In2Al5P3Bi4 [R3m, no. 160] / PET-OMat-S (machine-learned potential) / formation energy -0.05 eV per atom
FrKMnF5 [Pmmm, no. 47] / HSE (remark: doubtful) / mean electron effective mass 8.28 electron masses
zinc-blende TaN [F-43m, no. 216] / LDA / volume 12.8 Å³ per atom [observed: TaN (P6/mmm): volume = 11.31 Å³/atom (diffraction)]
PdIn [Pm-3m, no. 221], +2.4% biaxial strain in the (110) plane / optB86b-vdW / volume 17.9 Å³ per atom
SrLa2NbO6 [R-3, no. 148] / SevenNet-l3i5 (machine-learned potential) (remark: without LO-TO splitting) / highest zone-center phonon frequency 530 cm⁻¹
Ti7C2N5 [C2/m, no. 12], at 12 GPa / r²SCAN / density of states within about 0.4 eV of the Fermi level 0.349 states/eV per atom
Mn2Hf3Si4 [C2/m, no. 12] / r²SCAN / formation energy -0.58 eV per atom
monoclinic Ga2S3, +1.2% biaxial strain in the (001) plane / PET-OMat-S (machine-learned potential) / energy relative to the unstrained cell 1.085 meV/atom / mean in-plane stress, positive in tension 0.634 GPa
ScAl2N3 [Amm2, no. 38] / PET-OMAD-S (machine-learned potential) / formation energy -1.49 eV per atom
SrCd2F6 [C2/m, no. 12] / SevenNet-0 (machine-learned potential) / formation energy -2.72 eV per atom
Cu4Zn2SiGeS8 [C2], +1% uniaxial strain along [010] / r²SCAN / mean electron effective mass 0.26 electron masses
ScHf3C2Te2 [P3m1, no. 156] / GGA-PBEsol / formation energy -0.95 eV per atom
Ti3Bi2Sb [Cmcm, no. 63], on the lattice of Hf3Bi2Sb / GGA-PBEsol / theoretical band gap 0.00 eV
VSn3Se8 [P2/m, no. 10] / HSE / net magnetic moment 0.10 μB per atom
Fe6PtNi [Fm-3m, no. 225] / BEEF-vdW / density of states within about 0.2 eV of the Fermi level 1.087 states/eV per atom / spin polarisation near the Fermi level -61.46 % / largest spin moment on one atom 2.587 μB
Ag5Cu4 [I4/mmm, no. 139] / r²SCAN / density of states within about 0.2 eV of the Fermi level 0.288 states/eV per atom
GdCoGe3 [Cmmm, no. 65] / PET-OMat-S (machine-learned potential) (remark: without LO-TO splitting) / highest zone-center phonon frequency 294 cm⁻¹
C2H2Cl4 [P2_1/c, no. 14], at 0.5 GPa / LDA / theoretical smallest direct gap 4.893 eV
TiCu2Zn [P4/mmm, no. 123] / r²SCAN / volume 13.3 Å³ per atom
La2GaAl4Si [Amm2, no. 38] / MS0 (remark: doubtful) / density of states within about 0.2 eV of the Fermi level 0.274 states/eV per atom
NiAu2In2 [P-3m1, no. 164] / PET-OMat-S (machine-learned potential) / lowest optical phonon at the zone centre (negative if imaginary) 43.72 cm⁻¹
TeAsCl [P3m1] / evGW0@r2SCAN / theoretical band gap 2.02 eV
Ag6AsPTe8 [Pm, no. 6] / GGA-PBEsol / density of states within about 0.4 eV of the Fermi level 0.304 states/eV per atom
VFePdNi [P2/m, no. 10] / PBEsol+SOC / net magnetic moment 0.62 μB per atom
NbV2Si [Ama2], +0.5% biaxial strain in the (100) plane / PET-MAD-S 1.6 (machine-learned potential) / energy relative to the unstrained cell 0.590 meV/atom / mean in-plane stress, positive in tension 1.376 GPa
Ag2Mn2TiSe6 [P-31m, no. 162] / MACE-MPA-0 (machine-learned potential) / formation energy -0.50 eV per atom
Ba2Zn7Cd [P-4m2, no. 115], +1% uniaxial strain along [110] / r²SCAN / theoretical band gap 0.00 eV
USi3 [Pm-3m, no. 221] / LDA / density of states within about 0.2 eV of the Fermi level 0.793 states/eV per atom / mean Fermi velocity 4.259 10⁵ m/s
Hg2Zn2S3Se [R3m, no. 160] / PET-MAD-S 1.6+D3(BJ) (machine-learned potential) / elastic constant C44 16.98 GPa / Poisson's ratio (Hill average) 0.359 / longitudinal speed of sound in a polycrystal 3.735 km/s / transverse speed of sound in a polycrystal 1.749 km/s / elastic Debye temperature 205.7 K
Rb2FeBr5 [I4mm] / GGA-PBEsol (remark: not the ground state) / net magnetic moment 0.62 μB per atom
chalcopyrite AgAlSe2 [I-42d], +1.6% uniaxial strain along [110], other dimensions held / HSE / theoretical smallest direct gap 2.308 eV / median energy of the optical transitions 6.561 eV / energy relative to the unstrained cell 1.611 meV/atom / uniaxial stress, positive in tension 1.366 GPa [observed: unstrained AgAlSe2 (chalcopyrite, I-42d): band gap = 2.55 eV]
Ag2CdSiS4 [I-42m] / PET-MAD-S 1.6 (machine-learned potential) / volume 22.3 Å³ per atom